Benchmark for KUO2(SO4)(OH)·H2O (P21/c)

Volume: calculated: r²SCAN 12.34 Å³/atom | measured: 12.30 Å³/atom (293 K, diffraction)